ordered Ga2.5Al0.5N2Sb (#156) / BEEF-vdW / calculated band gap: 0.0 eV
HfSn2Se6 (#148), +3.6% uniaxial strain along [11-20], other dimensions held / HSE06+D3(BJ) / calculated band gap: 0.5 eV
NaAgPbCdCl6 (R3) / DFT-HSE06 / calculated band gap: 4.4 eV
ordered Mg0.5Cd0.5S0.5Se0.5 (#156) / DFT-HSE06 / calculated band gap: 2.4 eV
MnFe2Co3 (#123) / TM / calculated band gap: 0.0 eV
hexagonal Ni3Sn, -1.2% uniaxial strain along [1-100] / HSEsol+SOC / calculated band gap: 0.0 eV; vs experiment: unstrained Ni3Sn (P63/mmc): band gap = 0 eV (metallic, no gap)
YAg2GaSi (#63) / DFT-HSE06 / calculated band gap: 0.0 eV
ordered Ba0.75Ca0.25O (#65), on the lattice of Sr3CaO4 / B3LYP / calculated band gap: 2.8 eV